First-principles data

compound; symmetry; system; functional; result; measured
ilmenite-type magnesium metagermanate; -; under 4 GPa; PBEsol; electron effective mass 0.34 m_0; -
galena (lead monosulfide); -; under 3 GPa; SevenNet-0 (machine-learned potential); volume 25.7 Å3/atom; PbS (Fm-3m) at ambient pressure: volume 26.15 Å³/atom (diffraction)
periclase (magnesium monoxide); -; under 3 GPa; HSE06@PBE; computed minimum vertical band gap 6.664 eV; MgO (rock-salt, Fm-3m) at ambient pressure: band gap 7.8 eV (approximate)
As1 In3 P2; I-4m2; -; PBE; harmonic mean of the directional hole effective masses 0.067 m_0; -